Simulation summary

[PBEsol+SOC] La3FeO6 (Cmc21): maximum spin magnetic moment on a single atom = 3.747 μB, highest atom-resolved orbital moment mL in absolute value = 0.018 μB
[r2SCAN meta-GGA] BYNO (Fm-3m), +0.8% biaxial strain in the (001) plane: strain energy = 1.721 meV atom⁻¹, average of the two in-plane principal stresses (tension taken as positive) = 2.525 GPa
[PBEsol+D3(BJ)] ordered Mg0.5Cd0.5Te0.5Se0.5 (P4/mmm): near-Fermi-level density of states (DOS, window half-width ≈ 0.2 eV) = 0.152 states/eV per atom, mean Fermi velocity ⟨vF⟩ = 4.310 10⁵ m/s
[QSGW] cadmium metastannate (R-3), at 10 GPa: calculated minimum direct band gap = 4.188 eV; vs expt.: CdSnO3 (ilmenite, R-3) at ambient pressure: band gap = 3.07 eV
[DFT-LDA] TaFe4Hg (F-43m), on the lattice of TaFe4Zn: net spin moment = 0.82 μ_B/atom
[DFT (PBEsol)] Sr2RhCoSi2 (P-4m2), +3.6% biaxial strain in the (001) plane, other dimensions held: calculated E_gap = 0.00 eV
[DFT (PBEsol)] Ag2CuIn4 (C2/m), at 1 GPa: near-Fermi-level density of states (DOS, window half-width ≈ 0.2 eV) = 0.362 states/eV per atom
[DFT-LDA] Pt2Al3 (P-3m1), -1.2% uniaxial strain along [0001]: near-Fermi-level density of states (DOS, window half-width ≈ 0.2 eV) = 0.174 states/eV per atom, strain energy = 1.984 meV atom⁻¹, applied uniaxial stress (σ > 0 for tension) = -3.397 GPa
[DFT (PBEsol)] ordered Hf0.5Zr0.5TiPd (I4/mmm), I4/mmm order with 80% unlike pairs: formation enthalpy = -0.47 eV atom⁻¹
[DFT (PBEsol)] double perovskite Ba2MoNiO6 (remark: not the ground state): shear modulus (VRH average) = 74.49 GPa, Hill-averaged Young's modulus = 191.4 GPa, c11 = 226.9 GPa, c12 = 108.8 GPa, c44 = 87.01 GPa, maximum spin magnetic moment on a single atom = 1.559 μB; vs expt.: ordered moment = 2.04 μB (for Ni, by neutron diffraction, on a powder)
[HSE06 hybrid DFT] L12 CoNi3 (Pm-3m): formation enthalpy = -0.15 eV atom⁻¹
[PET-OMat-S (machine-learned potential)] Ni3Au3Sn2 (Pm): average volume per atom = 16.2 Å³/atom
[r2SCAN meta-GGA] Cs2ScAgH6 (Fm-3m): formation enthalpy = -0.18 eV atom⁻¹
[r2SCAN+D3(BJ)] scandium thiophosphate (P-1), -2.25% biaxial strain in the (001) plane: average volume per atom = 21.1 Å³/atom
[r2SCAN meta-GGA] TiTaRe3 (Fmm2), at 10 GPa: calculated E_gap = 0.00 eV
[HSE06+D3(BJ)] Hf2NbSnS8 (P2/m): near-Fermi-level density of states (DOS, window half-width ≈ 0.4 eV) = 0.181 states/eV per atom